DFT results

ThMn2Ge2 (I4/mmm) | DFT (r2SCAN) | bulk elastic modulus: 98 GPa
Cu2B2Se3S (C2) | DFT (r2SCAN) | r2SCAN-calculated ε_inf: 8.61
CaAcPt4 (F-43m) | DFT (r2SCAN) | shear modulus of elasticity: 55 GPa | elastic modulus: 146 GPa
SnHgAs2 (I-42d), temperature: 300, mass of: Hg, mass: 65.4 | Boltzmann equation in r2SCAN+rVV10, with Hg's mass set to 65.4 (remark: without scattering by electrons) | κL along b at 300 K (r2SCAN, phonon BTE, modified mass for one element): 1.86 W/(m·K) | c-axis lattice thermal conductivity at 300 K from the Boltzmann transport equation in r2SCAN with the atomic mass of one element altered: 1.91 W/(m·K)
Al2InN3 (Cmc2_1) | r2SCAN with independent particles and HSE06's gap, where absorption reaches 1 per μm | absorption onset (α = 1 μm⁻¹): 3.76 eV
Bi2Ca3O (Cmcm) | r2SCAN+rVV10 | bulk elastic modulus: 46 GPa
Al2InP3 (Cc) | hybrid DFT (HSE06) | calculated Eg (direct): 2.50 eV
zinc-blende ZnTe | DFT (r2SCAN) | cell volume per atom: 28.7 Å3/atom [measured: volume = 28.22 Å³/atom (diffraction)]
PrZn5 (P6/mmm) | Meep, on r2SCAN | wire-grid extinction ratio (ER) at λ = 365 nm: 34.1 dB | 365 nm transmittance as a wire-grid polarizer: 70 %
ordered Ga0.25Al0.75N (Pm) | DFT (r2SCAN) | static dielectric constant ε0: 8.6
ZrHf2SiO8 (I-42m) | hybrid DFT (HSE06) | calculated electronic band gap: 5.90 eV
hexagonal BiK3 (P6_3/mmc) | r2SCAN+rVV10 | bulk elastic modulus: 13 GPa
GaSbS3 (Cmc2_1) | r2SCAN with the gap of HSE06, with independent particles | largest principal refractive index in the long-wavelength limit: 3.28 | effective single-oscillator energy: 4.1 eV
TiLaSbO6 (P312) | DFT (r2SCAN) | cell volume per atom: 13.6 Å3/atom
Au3Pd5 (C222) | DFT (r2SCAN) | shear modulus of elasticity: 38 GPa | elastic modulus: 107 GPa
antifluorite Rb2O | Meep, on r2SCAN with the gap of HSE06 | wire-grid extinction ratio (ER) at λ = 193 nm: 7.0 dB | 193 nm transmittance as a wire-grid polarizer: 64 %
CdSb4O9 (P2/c) | DFT (r2SCAN) | shear modulus of elasticity: 44 GPa | elastic modulus: 114 GPa
AlCa3N3 (P6_3/m) | Boltzmann equation in the hybrid HSE06 | coherence fraction κC/κL at 300 K (HSE06, BTE): 4.89 % | κL,max/κL,min at 300 K (HSE06, BTE): 1.39 | lattice thermal conductivity along the least conductive direction at 300 K (BTE, HSE06): 6.74 W/(m·K) | HSE06-BTE average phonon linewidth normalized by frequency at 300 K: 1.53 % | average lattice thermal conductivity at 300 K (HSE06): 7.62 W/(m·K)
Ir3Ge7 (Im-3m) | DFT-PBEsol | bulk elastic modulus: 163 GPa
VMg2Cl6 (C2/m) | Boltzmann equation in r2SCAN+U+rVV10 (remark: without scattering by spins) | lowest directional κL at 300 K (r2SCAN+U, phonon BTE): 1.19 W/(m·K) | r2SCAN+U BTE lattice thermal conductivity κ_lat at 300 K, averaged over x, y and z: 7.25 W/(m·K)
KSmS2 (R-3m) | PBEsol, with HSE06's band energies | acoustic-phonon resistivity share ρac/ρ for electrons (nearest 5%): 0.00 % | electron momentum scattering time: 11 fs | electron mobility μe along the most favorable axis, from full electron–phonon matrix elements: 36 cm²/(V s) | absolute value of the Seebeck coefficient S at n = 10¹⁸ cm⁻³ (n-type, same model): 490 uV/K | n-type density-of-states effective mass from HSE06 bands: 1.38 m0 | electron mobility perpendicular to the c axis in a tetragonal, trigonal or hexagonal crystal: 36 cm²/(V s)
NiRh3 (P63/mmc) | DFT (r2SCAN) | majority-minus-minority spin polarisation of the current: -8 % | ħω_p (minimum over directions): 5.39 eV | maximum plasma frequency over all directions: 5.75 eV | ρλ figure of merit: 7.0 10⁻¹⁶ Ω m² | ρλ along the best axis: 6.9 10⁻¹⁶ Ω m² | ρλ along the worst axis: 7.1 10⁻¹⁶ Ω m²
Sc2SrO2 (I4/mmm), wavelength: 1550, thickness: 10 | PBEsol, from the optical spectrum | plasma frequency of the conduction electrons: 2.77 eV
cubic spinel Ga2ZnO4 | phonons at Γ and the response to a field (r2SCAN) | static dielectric constant εs (AMSET input): 10.5 | polar phonon effective energy ħω_eff: 77 meV